Computed values

- AlNbO4 in Pnc2: hybrid DFT (HSE06) calculated smallest valence-to-conduction band gap at the same k-point 4.889 eV
- CsKS in P4$_2$/mmc: hybrid DFT (HSE06) calculated smallest valence-to-conduction band gap at the same k-point 2.851 eV
- AlTaO4 in Cmmm: HISS calculated smallest valence-to-conduction band gap at the same k-point 4.412 eV
- Sr$_4$SnS$_5$ in I4/mmm: DD-RSH-CAM calculated smallest valence-to-conduction band gap at the same k-point 1.360 eV
- PbZnSe2 in Pmn21: mBJ calculated smallest valence-to-conduction band gap at the same k-point 2.258 eV
- BaCu$_2$HfS$_4$ in I222, uniaxially strained by -1.2% along [100]: DFT (r2SCAN) calculated smallest valence-to-conduction band gap at the same k-point 1.856 eV
- SiGe in P6$_3$mc: hybrid DFT (HSE06) calculated smallest valence-to-conduction band gap at the same k-point 1.360 eV
- Al$_2$PSb in P3m1, uniaxially strained by +1.5% along [11-20]: revPBE0 calculated smallest valence-to-conduction band gap at the same k-point 1.534 eV
- CsInBr$_3$ in Imm2, -4.5% biaxial (001) strain at constant perpendicular cell length: r2SCANh calculated smallest valence-to-conduction band gap at the same k-point 3.607 eV
- CaGa$_2$S$_2$Se$_2$ in Cccm: HSE12 calculated smallest valence-to-conduction band gap at the same k-point 3.655 eV, orientationally averaged effective hole mass (harmonic average) 0.646 m0, arithmetic mean of the Voigt and Reuss shear moduli 21.91 GPa, Young's modulus (Voigt–Reuss–Hill average) 55.34 GPa, VRH Poisson's ratio 0.263, longitudinal sound velocity v$_l$ (polycrystalline) 4.129 km/s
- Rb2AgInCl6 double perovskite: DFT-PBEsol calculated smallest valence-to-conduction band gap at the same k-point 0.764 eV
- Cd$_3$HgSeTe$_3$ in R3m: hybrid DFT (HSE06) calculated smallest valence-to-conduction band gap at the same k-point 0.848 eV
- cubic Rb$_2$S: hybrid DFT (HSE06) calculated smallest valence-to-conduction band gap at the same k-point 3.247 eV
- InGa$_2$AlAs$_4$ in P-4m2: hybrid DFT (HSE06) calculated smallest valence-to-conduction band gap at the same k-point 1.266 eV
- AgPN$_2$ in I-42d: hybrid DFT (HSE06) calculated smallest valence-to-conduction band gap at the same k-point 4.158 eV
- Ba3B2Ti3O12 in P-62m, +1.6% biaxial strain in the (0001) plane: hybrid DFT (HSE06) calculated smallest valence-to-conduction band gap at the same k-point 4.140 eV
- Cu$_2$ZnZrSe$_4$ in I-42m: hybrid DFT (HSE06) calculated smallest valence-to-conduction band gap at the same k-point 1.821 eV
- Be$_2$Si$_2$P$_3$Sb in C2: DFT (LDA) calculated smallest valence-to-conduction band gap at the same k-point 0.686 eV
- RbNa$_2$H$_2$F in I4/mmm: hybrid DFT (HSE06) calculated smallest valence-to-conduction band gap at the same k-point 5.085 eV, orientationally averaged effective hole mass (harmonic average) 1.634 m0
- Na$_2$SiTeO$_6$ in R3: hybrid DFT (HSE06) calculated smallest valence-to-conduction band gap at the same k-point 5.400 eV
- GaSCl in R3m, constrained to the AlSCl lattice: rev-vdW-DF2 calculated smallest valence-to-conduction band gap at the same k-point 2.483 eV
- Ge5Si in I-4m2, +1.6% biaxial strain in the (001) plane: DFT (LDA) (remark: doubtful: the gap is so narrow that the bands may be crossed or inverted) calculated smallest valence-to-conduction band gap at the same k-point 0.071 eV
- NaAg$_4$Br$_5$ in I4/mmm, (001) in-plane biaxial strain of +1.6%: DFT-PBEsol calculated smallest valence-to-conduction band gap at the same k-point 2.126 eV
- BeZn$_3$Te$_4$ in P-43m, (111) in-plane biaxial strain of +0.75%: TASK calculated smallest valence-to-conduction band gap at the same k-point 2.971 eV
- AlN in F-43m, 16 GPa: PBEsol+D3 calculated smallest valence-to-conduction band gap at the same k-point 4.712 eV; vs experiment: AlN (F-43m): smallest direct gap = 5.93 eV (film, spectroscopic ellipsometry)
- H$_4$NF in P6$_3$mc: hybrid DFT (HSE06) calculated smallest valence-to-conduction band gap at the same k-point 8.118 eV
- MgHgS$_2$ in P3m1: hybrid DFT (HSE06) calculated smallest valence-to-conduction band gap at the same k-point 1.626 eV
- B2NP in I-42d, -3.6% biaxial strain in the (001) plane: B3PW91 calculated smallest valence-to-conduction band gap at the same k-point 4.230 eV
- ZnGeO$_3$ in R-3, constrained to the ZnHfO$_3$ lattice: hybrid DFT (HSE06) calculated smallest valence-to-conduction band gap at the same k-point 2.687 eV
- PbSnO$_3$ in R-3, 9 GPa: HSEsol calculated smallest valence-to-conduction band gap at the same k-point 3.720 eV; vs experiment: PbSnO3 (Fd-3m) at ambient pressure: band gap = 2.8 eV (powder, UV-vis diffuse reflectance)
- AgZnAsO$_4$ in I-4: MGGAC calculated smallest valence-to-conduction band gap at the same k-point 2.073 eV
- moissanite-6H (SiC), (10-10) in-plane biaxial strain of +0.5%: r2SCAN+D4 calculated smallest valence-to-conduction band gap at the same k-point 3.537 eV; vs experiment: unstrained SiC (3C, F-43m): smallest direct gap = 6.0 eV (298 K)